Computed values

| formula | symmetry | case | functional | remark | result | measured |
|---|---|---|---|---|---|---|
| Ca2RhCuGa | #44 | at 2 GPa | hybrid DFT (HSE06) | without LO-TO splitting | highest-frequency Γ mode without LO–TO splitting 239 cm⁻¹ | - |
| KTlInTaSe4 | #23 | - | N12 | - | orientationally averaged electronic relative permittivity εr,∞ 6.739; static refractive index n(0) averaged over directions 2.596 | - |
| GaSbSSe3 | #1 | - | DFT-PBEsol | - | ρ 4.705 g/cc; mean nearest-neighbour (NN) spacing 2.368 Å; cell length a 5.551 Å; unit-cell parameter b 5.651 Å; lattice constant c 6.450 Å; mean distance d_avg of the 4 nearest atoms from the Sb site 2.493 Å | - |
| HgAs2 | #33 | - | hybrid DFT (HSE06) | doubtful | harmonic average of the effective mass of holes over crystal directions 0.326 m_e | - |
| Ti2PdSi2 | #127 | - | DFT (r2SCAN) | - | ρ 5.830 g/cc; mean nearest-neighbour (NN) spacing 2.450 Å; cell length a 6.239 Å; lattice constant c 3.780 Å; mean distance d_avg of the 4 nearest atoms from the Pd site 2.441 Å | - |
| Xe | #223 | - | DFT (LDA) | - | computed direct band gap 5.434 eV | Xe (fcc, Fm-3m): band gap = 9.3 eV |
| CaTiF6 | #225 | +1% uniaxial strain along [110] | DFT-PBEsol | - | average volume per atom 17.4 Å³/atom | unstrained CaTiF6 (R-3m): volume = 16.99 Å³/atom (diffraction) |
| V3W5 | Im-3m | - | DFT-PBEsol | - | compression modulus 281 GPa | - |
| Mo2Co | #140 | - | BEEF-vdW | - | lowest zone-center optical phonon frequency (negative if imaginary) 104.3 cm⁻¹ | - |
| Pb2Sn2SSe3 | Pmm2 | -0.75% uniaxial strain along [010] | PET-OMat-S (machine-learned potential) | - | average volume per atom 28.2 Å³/atom | - |
| Au2In3Sb | #115 | - | DFT-PBEsol | without LO-TO splitting | highest-frequency Γ mode without LO–TO splitting 142 cm⁻¹ | - |
| Hf6Te3Se | #38 | - | r2SCAN+rVV10 | doubtful: it includes the strain energy of another functional's geometry | formation energy -0.79 eV per atom | - |
| MgNbI4 | #166 | - | DFT-PBEsol | - | computed VBM–CBM gap 0.00 eV | - |
| InAl4Sb3As2 | R3m | - | SevenNet-0 (machine-learned potential) | - | formation energy -0.25 eV per atom | - |
| Si4GeSn3 | #25 | at 1 GPa | hybrid DFT (HSE06) | - | computed direct band gap 0.505 eV | - |
| AgGeSb | #186 | on the lattice of NaGeSb | WC | - | DOS near EF (about ±0.2 eV) 0.342 states/eV per atom | - |
| SrTiN2 | R-3m | on the lattice of SrHfN2 | hybrid DFT (HSE06) | - | computed VBM–CBM gap 0.82 eV | unstrained SrTiN2 (P4/nmm): band gap = 1.63 eV (polycrystal, optical absorption edge) |
| 15R-SiC | - | +0.8% biaxial strain in the (11-20) plane | hybrid DFT (HSE06) | - | average volume per atom 10.4 Å³/atom | unstrained SiC (P3m1): volume = 10.34 Å³/atom (diffraction) |
| BaPtAs2 | #63 | - | DFT (r2SCAN) | - | DOS near EF (about ±0.2 eV) 0.329 states/eV per atom | - |
| Ca2Au3Ga | Cm | - | optB88-vdW | doubtful: it includes the strain energy of another functional's geometry | formation energy -0.78 eV per atom | - |
| In2NAs | #115 | -2.4% biaxial strain in the (001) plane | SCAN | - | DOS near EF (about ±0.2 eV) 0.206 states/eV per atom; Fermi-surface average of vF 3.185 10⁵ m/s | - |
| BaTiAsPS8 | #143 | - | WC | doubtful: it includes the strain energy of another functional's geometry | energy of mixing ΔE_mix (reference states: BaTiP2S8 and BaTiAs2S8, both in space group P-3) 1.040 meV per atom | - |
| Zr3PtSe8 | #164 | at 6 GPa | GFN1-xTB (tight binding) | doubtful: it relaxed to a cell whose proportions differ from the given one's by over 8% | computed VBM–CBM gap 0.00 eV | - |
| HfSSe | #156 | -1% biaxial strain in the (0001) plane | HSE12s | - | computed VBM–CBM gap 0.84 eV | - |